Simulation summary

At the DFT-PBE level, Mg3Be3Zn2S8 (C2/m) shows an average volume per atom of 18 A^3/atom.
At the PET-OMat-S (machine-learned potential) level, Mo4AlSe8 (R3m) (remark: doubtful) shows an average volume per atom of 21 A^3/atom.
At the PET-OMat-S (machine-learned potential) level, tetragonal pentamolybdenum trisilicide shows an average volume per atom of 14 A^3/atom. When Mo5Si3 (I4/mcm) is measured, the volume is 14.17 Å³/atom (diffraction).
According to DFT-PBEsol, Ge (Ia-3) (at 2 GPa) has an average volume per atom of 20 A^3/atom. Experimentally, Ge (Fd-3m) at ambient pressure has a volume of 22.64 Å³/atom (298 K, diffraction).
According to DFT-PBE, intermetallic LaIr5 (#191) has an average volume per atom of 18 A^3/atom. Experiment gives LaIr5 (P6/mmm) a volume of 17.68 Å³/atom (diffraction).
According to AM05, γ′-NbCo3 (ε_biax = -3% in the (001) plane) has an average volume per atom of 11 A^3/atom.
According to PBE+D3(BJ), the tungsten hafnium sulfide WHfS4 (#160) has an average volume per atom of 19 A^3/atom.
According to GFN1-xTB (tight binding), Ge2Si (C2/m) (at 4 GPa) has an average volume per atom of 22 A^3/atom.